DFT results

orthorhombic Sb2Se3 in #62, -1.5% uniaxial deformation along [001] by CHGNet 0.3.0+D3(BJ) (machine-learned potential) => V/N 24.5 Å3/atom; vs measured: unstrained Sb2Se3 (Pnma): volume 27.09 Å³/atom (diffraction)
cubic NbCo in #221 by PET-OMat-S (machine-learned potential) => V/N 14.8 Å3/atom
trigonal HfMo5CN5 in #156, (11-20) biaxial strain, ε = -4.5% by DFT-r2SCAN => V/N 9.8 Å3/atom
tetragonal W2SeO9 in #123, external pressure of 1.5 GPa by MACE-MPA-0 (machine-learned potential) => V/N 13.8 Å3/atom
Ga2Al2N2AsP in P2, +0.5% biaxial strain in the (001) plane by MACE-MPA-0 (machine-learned potential) (remark: doubtful: it relaxed to a cell whose proportions differ from the given one's by over 8%) => V/N 15.8 Å3/atom
ScPb2SbO6 in I4/mmm by DFT-r2SCAN => V/N 13.3 Å3/atom
trigonal Mo3ReS7Se in #156 by PBE+D3(BJ) => V/N 17.4 Å3/atom
low quartz (SiO2) by DFT-PBE => V/N 13.0 Å3/atom; vs measured: volume 12.57 Å³/atom (diffraction)
rocksalt LaS in #225 by DFT-PBE => V/N 25.4 Å3/atom; vs measured: volume 24.24 Å³/atom (diffraction)
rhombohedral CdZnSn2O6 in #146 by DFT (LDA) => V/N 11.8 Å3/atom
monoclinic Co3Pd2Ni3 in #6 by EAM (force field) => V/N 12.2 Å3/atom
trigonal Ga2AlP3 in #156, (0001) biaxial strain, ε = +1.2% by MACE-MPA-0+D3(BJ) (machine-learned potential) => V/N 20.6 Å3/atom